Ge2BiInSe5 [Cm]
functional: TASK
hole mass (harmonic mean over directions): 0.205 m_e

Li₆AsP [No. 187], 1 + 1 superlattice
functional: PBEsol
volume: 15.0 Å³/atom

Ba2SrF6 [Immm]
functional: r2SCAN
volume: 18.6 Å³/atom

Mo2IrSi3 [P4/mmm]
functional: r2SCAN-L
volume: 13.7 Å³/atom

strontium orthogermanate [No. 139]
functional: HSE06
calculated band gap: 4.59 eV

indium gallium aluminum nitride InGaAl₂N₄ [No. 25]
functional: r2SCAN
density: 5.181 g/cm³
mean distance to the nearest neighbour: 1.936 Å
lattice constant a: 3.211 Å
lattice constant b: 6.463 Å
lattice constant c: 4.548 Å
mean distance from the In site to its 4 nearest neighbours: 2.131 Å

magnesium tungstate [No. 14]
functional: r2SCAN+rVV10
calculated band gap: 5.67 eV
experiment: MgWO4 (P2/c): optical gap = 4.17 eV (at an unstated temperature, by ultraviolet–visible spectroscopy, on a sample made by solid-state reaction)

AlB3As4 [R3m], at 5 GPa
functional: PBEsol
density of states within about 0.2 eV of the Fermi level: 0.119 states/eV per atom